DFT results

Formula, Symmetry, System, Functional, Mean atomic volume [Å³ per atom], measured
rhombohedral N7 Ta1 W6, #148, -, MACE-MPA-0 (machine-learned potential), 10.6, -
rhombohedral N3 Ta2 W1, #155, -, LDA, 10.2, -
trigonal ordered Ga0.5In0.5N, #156, -, GFN1-xTB (tight binding), 15.0, -
tetragonal Al4 Cu1 Rh1, #97, -, PET-OMat-S (machine-learned potential), 15.4, -
AlBN2, Cm, -, PET-OMAD-S (machine-learned potential), 8.7, -
hexagonal Mo1 Se2 Te2 W1, #187, -, r²SCAN+D3(BJ), 22.8, -
tetragonal Cl5 K1 Sn2, #140, under an applied pressure of 2 GPa, PBE, 26.2, -
hexagonal ordered Sn0.5Ge0.5, #194, -, PET-OMat-S (machine-learned potential), 25.4, -
tetragonal Br2 Cl1 Cs1 Pb1, #123, under an applied pressure of 1 GPa, PET-OMAD-S (machine-learned potential), 37.2, -
orthorhombic Ti1 W1, #65, -, PBE, 16.2, -
TiWO5, Amm2, -1.2% biaxial strain in the (010) plane, r2SCAN, 12.7, -
monoclinic Ge1 Hf1 S6 Si1, #3, -, PBE, 32.6, -
orthorhombic Ag2 Au1 In2, #41, -, PBEsol, 20.6, -
BaSrZr2O6, Amm2, -0.5% biaxial strain in the (001) plane, MACE-MPA-0 (machine-learned potential), 15.0, -
trigonal Se1 Te2 Zn3, #156, -, AM05, 26.3, -
hexagonal Na3Sb, P63/mmc, +0.8% biaxial strain in the (0001) plane, PBEsol, 29.3, unstrained Na3Sb (P63/mmc): volume = 29.48 Å³/atom (diffraction)
monoclinic Hf2 O8 Ti1 Zr1, #10, +1% uniaxial deformation along [001], PBEsol, 12.0, -
Ta2WCo9, R3m, -0.75% uniaxial strain along [11-20], PET-OMat-S (machine-learned potential), 11.8, -
hexagonal zirconium monosulfide, #194, -, revPBE, 17.9, ZrS (P4/nmm): volume = 19.88 Å³/atom (diffraction)
cubic germanium difluoride, #225, -, rev-vdW-DF2, 13.8, GeF2 (P212121): volume = 16.73 Å³/atom (diffraction)
orthorhombic Mn2 O8 S1 Se1, #38, +2% equibiaxial strain in (001), r2SCAN, 12.8, -
trigonal In1 N3 Sc2, #164, -, r2SCAN, 11.9, -
tetragonal Sn1 Te2 Zn1, #99, -, vdW-DF-cx, 30.1, -
tetragonal Hf1 O6 Pb1 Sr1 Ti1, #82, +2% equibiaxial strain in (100), PBEsol, 13.1, -